First-principles data

Formula	Symmetry	System	Theory	Remark	Result	measured
NiCo3Si4	R3	+1.5% isotropic strain within the (0001) plane	CHGNet 0.3.0 (machine-learned potential)	-	E_strain 3.535 meV per atom; mean in-plane stress σ∥ (positive = tensile) 3.475 GPa	-
Ag5CuSn2	Pmm2	-	PBE	-	mean density of states in a window of roughly ±0.2 eV centred on EF 0.268 states/eV per atom	-
Co4WTi	F-43m	+0.75% isotropic strain within the (111) plane	EAM (force field)	-	V/N 13.0 Å³ per atom	-
InAgRbCsCl6	F-43m	-	PBEsol	-	a 10.34 Å; density 3.932 g/cm^3; average nearest-neighbor distance 2.762 Å	-
BiSbS3	-	sheet, +1.5% uniaxial strain in its plane, at right angles to a shortest lattice vector	PBEsol	doubtful	E_vac − E_VBM 6.04 eV	-
TaGe2	P6222	-	revTPSS	-	mean density of states in a window of roughly ±0.2 eV centred on EF 0.380 states/eV per atom	-
Ni3PtGe4	Pm	-	PET-OMat-S (machine-learned potential)	-	V/N 14.5 Å³ per atom	-
Sn2PtS3Se3	Cm	+1.6% biaxial strain in the (001) plane	r²SCAN+rVV10	-	maximum first-shell Se–neighbour separation r_max 2.705 Å; out-of-plane strain normal to (001) -2.068 %	-
MoNbS3Se	P3m1	-	rev-vdW-DF2	-	mean density of states in a window of roughly ±0.2 eV centred on EF 0.469 states/eV per atom	-
Zn3SSeTe	P3m1	-	Stillinger-Weber (force field)	-	Hill-averaged shear modulus GH 35.55 GPa; Young's modulus (Voigt–Reuss–Hill average) 94.63 GPa; stiffness matrix element C11 163.3 GPa; stiffness matrix element C12 80.69 GPa; stiffness matrix element C13 59.99 GPa; stiffness matrix element C33 125.7 GPa	-
hcp chromium metal	-	-	TPSS	-	V/N 11.5 Å³ per atom	Cr (Im-3m): volume 11.99 Å³/atom (diffraction)
ordered AlAs0.5P0.5	P-6m2	-	LDA	-	V/N 24.1 Å³ per atom	-
Cd2MnSeTe2	Imm2	-2% biaxial strain in the (001) plane	MACE-MPA-0 (machine-learned potential)	-	E_strain 3.338 meV per atom; mean in-plane stress σ∥ (positive = tensile) -0.813 GPa	-
Ba2FeNbO6 (BFN)	P4/mmm	+1.6% biaxial (110) strain at constant perpendicular cell length	PBEsol	-	average nearest-neighbor distance 2.151 Å; shortest Ba–X distance (X in the first shell) 2.784 Å; maximum first-shell Ba–neighbour separation r_max 3.027 Å	-
TiC (titanium monocarbide)	P63/mmc	-	PBE	-	mean density of states in a window of roughly ±0.2 eV centred on EF 0.127 states/eV per atom; energy relative to the rock-salt phase 246.6 meV per atom	-
ordered YIn0.5Ga2.5	I4/mmm	-	MACE-MPA-0 (machine-learned potential)	-	Hill-averaged shear modulus GH 37.51 GPa; Young's modulus (Voigt–Reuss–Hill average) 93.75 GPa; stiffness matrix element C11 114.4 GPa; stiffness matrix element C12 26.49 GPa; stiffness matrix element C13 43.65 GPa; stiffness matrix element C33 106.0 GPa	-